Calculated properties

| formula | symmetry | lab value | method | remark | result |
|---|---|---|---|---|---|
| chalcopyrite LiInS₂ | #122 | LiInS2 (Pna21): volume 22.43 Å³/atom (diffraction) | r²SCAN+rVV10 | - | mean atomic volume 22 Å^3/atom |
| Y₄CoSi₂ | #5 | - | r²SCAN | - | E_f -0.5 eV per atom |
| PbHfSe₃ | #62 | - | r²SCAN+rVV10 | - | G-modulus 20 GPa; Young's modulus of elasticity 50 GPa |
| Ni₂MoSe₅ | #149 | - | r²SCAN+rVV10 | the magnetic order is undecided | maximum local moment m_max 0.80 μ_B; magnetization 0.03 T; magnitude of the spin polarization at the Fermi level 74 % |
| SrZnAl2S5 | Pna21 | - | r²SCAN | - | mean atomic volume 25 Å^3/atom |
| Ba₃Mo₂O₇ | #139 | - | r²SCAN+U | - | G-modulus 66 GPa; Young's modulus of elasticity 169 GPa |
| WIr3Si4 | Pmc21 | - | r²SCAN | - | E_f -0.5 eV per atom |
| TiNb₄Te₂S₆ | #194 | - | GGA-PBEsol | - | E_f -1.2 eV per atom |
| ZrBr₄ | #13 | - | HSE | - | calculated E_gap 3.8 eV |
| FeInMoO₆ | #4 | - | HSE | - | calculated smallest valence-to-conduction band separation at the same k-point 3.04 eV; theoretical density 5.15 g/cm3 |
| MgTi₃C₂N₂ | #166 | - | r²SCAN | - | mean atomic volume 10 Å^3/atom |
| CuSiF₆ | #2 | - | r²SCAN+U | - | theoretical density 3.93 g/cm3; E_compound − E_competing phases -7 meV/atom |